Calculations on Zn2InSb2 (P-3m1) with OFR2 yield a calculated band-gap energy of 0.00 eV.
Calculations on B3N2Sb (P3m1) with rev-vdW-DF2 yield a calculated band-gap energy of 0.00 eV.
With PBEsol+D4, we obtain for GaAlNSb (Pmn21) a calculated band-gap energy of 0.00 eV.
Calculations on HfTi2GeO8 (C2/m) with HSE06 yield a calculated band-gap energy of 3.41 eV.
With r2SCAN, we obtain for chalcopyrite CdGeAs2 (remark: doubtful: the gap is so narrow that the bands may be crossed or inverted) a calculated band-gap energy of 0.10 eV. Experimentally, CdGeAs2 (I-42d) has a band gap of 0.57 eV.
With HSE06, we obtain for ScAlWO6 (P-31c) a calculated band-gap energy of 3.91 eV.
With HSE06, we obtain for AgZnAsO4 (I-4) a calculated band-gap energy of 2.79 eV.
With HSE12, we obtain for Pd5Zn2Cu (I4/mmm) (in the Pd5Au2Cu lattice) a calculated band-gap energy of 0.00 eV.
Calculations on IrAl7 (Pmmm) with HSE06 yield a calculated band-gap energy of 0.00 eV.
Calculations on ReNi8 (I4/mmm) with HISS yield a calculated band-gap energy of 0.00 eV.
Calculations on W5Mo (Cmmm) with HSE06 yield a calculated band-gap energy of 0.00 eV.
With HSE06, we obtain for LuNi4Au (F-43m) (on the lattice of HfNi4Au) a calculated band-gap energy of 0.00 eV.
With r2SCAN, we obtain for ordered Sc0.25In0.25Ga0.5N (P3m1) (1.5 GPa) a calculated band-gap energy of 1.51 eV.
With HSE06, we obtain for SrLaAgSe3 (Cmcm) a calculated band-gap energy of 2.27 eV.
Calculations on YRhAuCd (Pmmm) with optB88-vdW yield a calculated band-gap energy of 0.00 eV.
With PBEsol, we obtain for Cd2SiS4 (I-42m) (+2% [100] uniaxial strain) a calculated band-gap energy of 2.06 eV.
Calculations on AlSiTe (R-3m) with HSE06 yield a calculated band-gap energy of 1.51 eV.
With r2SCAN, we obtain for In4NSb2As (Pm) a calculated band-gap energy of 0.00 eV.
Calculations on ordered CdS0.25Se0.5Te0.25 (I-42m) with HISS+SOC yield a calculated band-gap energy of 1.77 eV.
Calculations on ordered Cs0.5Rb1.5NaP (P3m1) with LDA (VWN) yield a calculated band-gap energy of 0.20 eV.
With PBEsol, we obtain for BSeCl (Amm2) a calculated band-gap energy of 1.95 eV.
With Hartree-Fock, we obtain for ordered In0.4Al0.6P0.2As0.8 (I-4m2) (applied [001]–[100] shear of +2.4%) a calculated band-gap energy of 7.09 eV.
With DD-RSH-CAM, we obtain for Ruddlesden-Popper Ba2SnO4 (I4/mmm) (-0.5% uniaxial strain along [001]) a calculated band-gap energy of 5.62 eV.
With HSE06, we obtain for CaZn2SiAs (I4mm) a calculated band-gap energy of 0.00 eV.